First-principles data

Calculations on CaS2 (space group I4/mcm) with r2SCAN+D3 yield a formation energy of -1.63 eV/atom.
Calculations on Sc4CI5 (space group C2/m) with r2SCAN+rVV10 yield a calculated band gap of 0.00 eV.
With phonons alone in PBEsol, at 300 K, we obtain for MgSc3O (space group Pm-3m) a mean free path of electrons at 300 K of 9.3 nm.
Calculations on AlYGeO5 (space group Pbam) with r²SCAN yield a volume of 10.6 Å³/atom.
Calculations on CaLi2O2 (space group P-3m1) with HSE06 yield a calculated band gap of 6.39 eV.
Calculations on SnCs2Ge3O9 (space group P63/m) with r2SCAN+rVV10 yield a volume of 16.0 Å³/atom. When SnCs2Ge3O9 (P63/m) is measured, the volume is 16.06 Å³/atom (diffraction).
With r2SCAN, of the electrons alone, at long wavelengths, we obtain for Pb2CaF6 (space group P-3m1) a refractive index of 1.695 and a birefringence of 0.013.
With r2SCAN+rVV10, we obtain for ThC2 (space group C2/c) a density of 9.16 g/cm³, an energy above competing phases of 15 meV/atom, a cohesive energy of 7.65 eV/atom and a states at Fermi level of 0.39 per eV per atom. Measurements on ThC2 (monoclinic, C2/c) find a density of 8.96 g/cm³ and a cohesive energy of 7.35 eV per atom (atomization energy from thermochemical data at 298 K).
With r²SCAN, we obtain for Ta3C2 (space group R-3m) a resistivity at 300 K of a square wire 8 nm wide in r2SCAN of 21.5 μΩ cm.
Calculations on MoH2 (space group Fm-3m) with r²SCAN yield a volume of 7.1 Å³/atom.
Calculations on ZrRb4Te3Se (space group Pnma) with r²SCAN yield a volume of 44.5 Å³/atom.
With r²SCAN, we obtain for NiSi2P3 (space group I-4m2) a formation energy of -0.23 eV/atom.
Calculations on SnMgLu (space group I4/mmm) with r2SCAN+rVV10 yield a density of 7.32 g/cm³, an energy above competing phases of -62 meV/atom, a cohesive energy of 3.87 eV/atom and a states at Fermi level of 0.29 per eV per atom.
With r2SCAN+D4, we obtain for LiCd2BrCl4 (space group P-3m1) a volume of 24.6 Å³/atom.
Calculations on Br2O (space group I41/amd) with r2SCAN+rVV10 yield a volume of 23.3 Å³/atom.
With PBEsol, we obtain for NbAcO3 (space group Imma) (wavelength: 633, thickness: 200) a contrast of the reflectance between polarisations at 633 nm of 4 points.
With r²SCAN, we obtain for In2Nb2TiLi (space group P4mm) a volume of 18.7 Å³/atom.
With r²SCAN, we obtain for CsOCN (space group P4mm) a magnetic moment of 0.00 μB/atom.
Calculations on NbSiO7P (space group P21) with r²SCAN yield a density of 2.95 g/cm³, an energy above competing phases of 59 meV/atom and a cohesive energy of 6.17 eV/atom.
Calculations on TiCuRbTe3 (space group C2221) with r2SCAN with independent particles and HSE06's gap yield a limiting solar efficiency of a film 50 nm thick of 16.3 %.
With r2SCAN+rVV10, we obtain for Lu2CdIn4Sn (space group I4/mmm) a magnetic moment of 0.00 μB/atom.
Calculations on SnBr2 (space group Pnma) with the Bethe-Salpeter equation (on r2SCAN's bands) yield a binding energy of the lowest singlet exciton by the Bethe-Salpeter equation of 0.289 eV and a height of the lowest singlet exciton above the lowest triplet of 143.3 meV.
Calculations on Li2MgSnSe4 (space group I-42m) with HSE06 yield a calculated band gap of 2.51 eV. In the lab, Li2MgSnSe4 (orthorhombic) shows a band gap of 2.62 eV.
With r2SCAN+rVV10, we obtain for Bi6O4S5 (space group I4/mmm) an electrons' least distance to the next band, among the states near their edge of 0.00 eV, a holes' least distance to the next band, among the states near their edge of 0.01 eV and a mean hole mass within the layers of 0.60 mₑ.
With HSE06+D3, we obtain for hexagonal In2ZnS4 (space group P63mc) a calculated band gap of 1.23 eV. Experiment gives In2ZnS4 (P63mc) a band gap of 2.29 eV (hexagonal layered, powder, UV-Vis diffuse reflectance).
Calculations on NaCaSbF6 (space group P3) with r²SCAN yield an energy above competing phases of 40 meV/atom.
With r2SCAN+rVV10, we obtain for Pb3In10Te3 (space group P4/mmm) a formation energy of -0.15 eV/atom.
With r²SCAN, we obtain for PtLi2Ge (space group F-43m) a share of sunlight that a flat surface absorbs of 22 %, a plasmonic quality −ε1/ε2 at 633 nm of 3.87, a reflectance at 633 nm of 88 %, a transmittance of daylight through a film 10 nm thick of 63 %, a contrast of the reflectance between polarisations at 633 nm of 0 points and a mean ε2 of the transitions between bands from 800 to 2500 nm of 17.2.
Calculations on HfNF (space group Pmmn) with r2SCAN+D4 yield a volume of 13.1 Å³/atom.
Calculations on Tl3Sb (space group R-3c) with isotropic Eliashberg theory in PBEsol yield a superconducting temperature by isotropic Eliashberg theory of 2.7 K.
With r2SCAN+rVV10, we obtain for NbTaAgS4 (space group P3m1) a formation energy of -1.05 eV/atom.
With r²SCAN, we obtain for LuCs2F5 (space group Cm) a formation energy of -3.61 eV/atom.